## Si2As2O (space group Cmc21)
GGA-PBE results
remark: without LO-TO splitting
top zone-centre optical mode: 829 cm⁻¹

## AlWMoNi (space group F-43m)
EAM (force field) results
remark: without LO-TO splitting
top zone-centre optical mode: 268 cm⁻¹

## B3 BeTe, at 6 GPa
PET-OMAD-S (machine-learned potential) results
remark: without LO-TO splitting
top zone-centre optical mode: 528 cm⁻¹
experiment: BeTe (F-43m): highest zone-centre phonon 461 cm⁻¹ (film, Raman scattering)

## AlB2-type ScB2 (space group P6/mmm), at 10 GPa
GGA-PBEsol results
remark: without LO-TO splitting
top zone-centre optical mode: 822 cm⁻¹

## full-Heusler TiNi2Sn
GGA-PBEsol results
remark: without LO-TO splitting
top zone-centre optical mode: 216 cm⁻¹

## cristobalite-type BPO4
PET-OMAD-S (machine-learned potential) results
remark: without LO-TO splitting
top zone-centre optical mode: 1090 cm⁻¹

## KSnP (space group P63mc)
PET-OMAD-S+D3(BJ) (machine-learned potential) results
remark: without LO-TO splitting
top zone-centre optical mode: 314 cm⁻¹

## PtCu3 (space group Pm-3m), +2.4% uniaxial strain along [001], other dimensions held
MEAM (force field) results
remark: without LO-TO splitting
top zone-centre optical mode: 190 cm⁻¹

## zinc-blende BeSe (space group F-43m)
GGA-PBEsol results
remark: without LO-TO splitting
top zone-centre optical mode: 509 cm⁻¹
experiment: BeSe (F-43m): highest zone-centre phonon 501 cm⁻¹ (film, Raman scattering)

## hcp Mg (space group P63/mmc)
GGA-PBEsol results
remark: without LO-TO splitting
top zone-centre optical mode: 251 cm⁻¹
experiment: highest zone-centre phonon 7.23 THz (hcp, 290 K, Γ3+ mode, from force-constant fit to measured phonon data)

## NiAl2 (space group P-3m1)
GGA-PBEsol results
remark: without LO-TO splitting
top zone-centre optical mode: 362 cm⁻¹

## TiAgCuRu (space group P4mm)
MACE-MPA-0 (machine-learned potential) results
remark: without LO-TO splitting
top zone-centre optical mode: 198 cm⁻¹

## NaCl-type InTe
GGA-PBEsol results
remark: without LO-TO splitting
top zone-centre optical mode: 89 cm⁻¹

## ZrWC (space group P3m1)
GGA-PBEsol results
remark: without LO-TO splitting
top zone-centre optical mode: 631 cm⁻¹

## alpha-Sn (space group Fd-3m), at 4 GPa
GGA-PBE results
remark: without LO-TO splitting
top zone-centre optical mode: 196 cm⁻¹
experiment: Sn (alpha-Sn, diamond structure, Fd-3m): highest zone-centre phonon 197 cm⁻¹ (film, Raman spectroscopy)

## LiBiSe2 (space group R-3m)
GGA-PBEsol results
remark: without LO-TO splitting
top zone-centre optical mode: 230 cm⁻¹

## ZnGeN2 (space group R3m)
PET-OMAD-S (machine-learned potential) results
remark: without LO-TO splitting
top zone-centre optical mode: 764 cm⁻¹
experiment: ZnGeN2 (Pna21): highest zone-centre phonon 785.9 cm⁻¹ (single crystal, polarized micro-Raman)

## cubic LuH2, +1.5% biaxial strain in the (001) plane
GGA-PBEsol results
remark: without LO-TO splitting
top zone-centre optical mode: 1188 cm⁻¹
experiment: unstrained LuH2 (Fm-3m): highest zone-centre phonon 1200 cm⁻¹ (powder, Raman spectroscopy)

## B2 MgAg (space group Pm-3m)
PET-OMAD-S (machine-learned potential) results
remark: without LO-TO splitting
top zone-centre optical mode: 210 cm⁻¹

## BeZn2S2Se (space group P3m1), +3% biaxial strain in the (0001) plane
GGA-PBEsol results
remark: without LO-TO splitting
top zone-centre optical mode: 579 cm⁻¹

## Y3PbC (space group Pm-3m)
DFT-LDA results
remark: without LO-TO splitting
top zone-centre optical mode: 422 cm⁻¹

## Ta2Mo3 (space group R-3m)
GGA-PBEsol results
remark: without LO-TO splitting
top zone-centre optical mode: 242 cm⁻¹

## Heusler MgNi2In (space group Fm-3m)
PET-OMAD-S (machine-learned potential) results
remark: without LO-TO splitting
top zone-centre optical mode: 288 cm⁻¹

## InGaN2 (space group P-4m2)
PET-OMAD-S (machine-learned potential) results
remark: without LO-TO splitting
top zone-centre optical mode: 607 cm⁻¹